Simulation summary

cinnabar CdTe (space group P3121) by MACE-MPA-0 (machine-learned potential) -> V/N 32 A^3/atom; vs observed: CdTe (F-43m): volume 34.01 Å³/atom (diffraction)
ordered Cd0.5Zn0.5F2 (space group Cmmm) by PET-OMAD-S+D3(BJ) (machine-learned potential) -> V/N 13 A^3/atom
titanium(III) oxide (space group R-3c) by DFT-LDA -> V/N 10 A^3/atom; vs observed: volume 10.53 Å³/atom (diffraction)
N3Ti2Zr (space group P-3m1) by GGA-PBEsol -> V/N 10 A^3/atom
O3ScY (space group C2/m) by GGA-PBEsol -> V/N 12 A^3/atom
NdO8Ta2Y (space group P2) by GGA-PBEsol -> V/N 13 A^3/atom
zinc-blende indium phosphide (space group F-43m) by DFT-LDA -> V/N 25 A^3/atom; vs observed: volume 25.41 Å³/atom (diffraction)
Ca8Bi3SbO2 (space group Amm2) by GGA-PBE -> V/N 27 A^3/atom